DFT results

PBEsol run on PtSrF6 [Fm-3m, #225], under biaxial strain of +4.5% in the (001) plane, other dimensions fixed (remark: doubtful) finished: orientationally averaged effective hole mass (harmonic average) = 7.132 m_0
LDA run on Ni finished: V/N = 10.0 Å3/atom; vs measured: volume = 10.94 Å³/atom (293 K, diffraction)
rev-vdW-DF2 run on ZrSnSe2Te2 [P-3m1] finished: DOS near E_F (about ±0.2 eV) = 0.377 states/eV per atom
PBEsol run on Si2Ge3C [Cm, #8] finished: DOS near E_F (about ±0.2 eV) = 0.093 states/eV per atom
TASK run on CoCsS2 [Immm, #71] finished: computed band gap = 0.00 eV
r2SCAN run on Al2ScLaO6 [P4/mmm, #123], under 9 GPa finished: ΔV/V_0 = -3.737 %
r2SCAN run on CoTa [Pm-3m, #221], under biaxial strain of -3% in the (001) plane, other dimensions fixed (remark: not the ground state) finished: total magnetic moment per atom = 0.91 Bohr magnetons per atom
r2SCAN run on IrPt5 [C2/m], at 16 GPa finished: unit-cell edge length a = 9.038 Å, cell length b = 2.733 Å, lattice parameter c = 7.721 Å, calculated density = 22.47 g/cc, avg. NN distance r_NN = 2.702 Å, shortest Pt nearest-neighbour distance = 2.690 Å
HSE06 run on CsHTe [P21/m, #11] finished: calculated density = 3.506 g/cc, avg. NN distance r_NN = 2.267 Å, unit-cell edge length a = 5.245 Å, cell length b = 6.038 Å, lattice parameter c = 7.993 Å, angle between the a and c axes of the conventional cell = 101.9 deg
v2-sregTM run on HgS [Pnma] (remark: doubtful: the result may have an error that comes from the set-up or the analysis) finished: orientationally averaged effective hole mass (harmonic average) = 0.993 m_0
r2SCAN run on CuCaAs [P4/nmm, #129] finished: formation energy per atom = -0.86 eV/atom
HSE06 run on PtNi2CuAl4 [P4mm] finished: DOS near E_F (about ±0.2 eV) = 0.241 states/eV per atom, Young's modulus (Voigt–Reuss–Hill average) = 170.5 GPa, elastic tensor component C11 = 203.8 GPa, elastic tensor component C12 = 127.3 GPa, elastic tensor component C13 = 144.6 GPa, elastic tensor component C33 = 197.1 GPa